DFT results

orthorhombic Ti3SnO8 [Immm] by DFT-HSE06 => calculated least direct gap 3.44 eV, calculated band gap with spin-orbit coupling 3.44 eV, density 5.03 g/cm³, energy above competing phases 50 meV/atom
monoclinic ordered Sr0.2Ca0.8O [C2/m] by DFT-HSE06 => calculated least direct gap 5.48 eV
cubic BaSrAlNbO6 [F-43m] by DFT-HSE06 => calculated least direct gap 4.50 eV, calculated band gap with spin-orbit coupling 4.46 eV
cubic Cs2Ge2O3 [I213] by DFT-HSE06 => calculated least direct gap 2.43 eV, calculated band gap with spin-orbit coupling 2.41 eV, density 4.72 g/cm³, energy above competing phases 80 meV/atom
AgAlGeS4 [P1] by DFT-HSE06 => calculated least direct gap 3.15 eV, calculated band gap with spin-orbit coupling 3.04 eV, density 3.37 g/cm³, energy above competing phases 22 meV/atom
trigonal ordered Sn0.5Ge0.5F3 [P312] by DFT-HSE06 => calculated least direct gap 4.68 eV
IrAlSi [Pbca] by DFT-r2SCAN => calculated least direct gap 0.56 eV
BiTeOF7 [P-1] by DFT-HSE06 => calculated least direct gap 5.29 eV, calculated band gap with spin-orbit coupling 5.10 eV, density 4.06 g/cm³, energy above competing phases 21 meV/atom
tetragonal BaGa2Se4 [I422] by DFT-HSE06 => calculated least direct gap 3.11 eV
BaY2SiO3N2 [Fmmm] by PBE0 => calculated least direct gap 3.81 eV, calculated band gap with spin-orbit coupling 3.76 eV, density 5.85 g/cm³, energy above competing phases 130 meV/atom
MgGaAlSnN4 [P-421c] by DFT-HSE06 => calculated least direct gap 1.90 eV
monoclinic RbLi11TaSb3S16 [P21] by r²SCAN+rVV10 => calculated least direct gap 2.43 eV
tetragonal BaO2 by DFT-HSE06 => calculated least direct gap 3.84 eV, calculated band gap with spin-orbit coupling 3.83 eV
8H-ZnS by DFT-HSE06 => calculated least direct gap 3.30 eV, density 4.05 g/cm³, energy above competing phases -604 meV/atom [experiment: band gap 3.83 eV (8H); ZnS (wurtzite, P63mc): density 4.1 g/cm³ (synthetic)]
tetragonal Ba2In2O5 [I4122] by DFT-HSE06 => calculated least direct gap 2.07 eV [experiment: Ba2In2O5 (Ima2): optical gap 2.94 eV (at an unstated temperature, by diffuse reflectance spectroscopy, on a polycrystal)]
monoclinic Na4CuAgAs2 [C2/m] by DFT-HSE06 => calculated least direct gap 1.32 eV, calculated band gap with spin-orbit coupling 1.28 eV
monoclinic MgUHf22O24N16 [Pm] by r²SCANh => calculated least direct gap 3.08 eV, density 8.95 g/cm³, energy above competing phases 36 meV/atom
O3-type KCrO2 by r²SCAN+U => calculated least direct gap 3.24 eV
trigonal WSeS [P-3m1] by DFT-HSE06 => calculated least direct gap 1.51 eV, calculated band gap with spin-orbit coupling 0.90 eV [experiment: WSeS (P3m1): optical gap 1.9 eV (film, 1 layer, 0 K, photoluminescence); WSeS (alloy, P63/mmc): optical gap 1.77 eV (1 layer, micro-photoluminescence peak)]
tetragonal KAgCuSbS4 [I-4] by HSE06+D3 => calculated least direct gap 2.18 eV, calculated band gap with spin-orbit coupling 1.63 eV, density 4.22 g/cm³, energy above competing phases 28 meV/atom
rhombohedral ordered RuTe1.625S0.375 [R3] by DFT-HSE06 => calculated least direct gap 1.12 eV, calculated band gap with spin-orbit coupling 0.81 eV
cubic Sn(AsF6)2 [P213] by DFT-r2SCAN => calculated least direct gap 5.10 eV
monoclinic LiSr2Mg2AlN4 [P21/c] by DFT-HSE06 => calculated least direct gap 3.13 eV, calculated band gap with spin-orbit coupling 3.13 eV
Lu2WO6 [P321] by DFT-HSE06 => calculated least direct gap 4.75 eV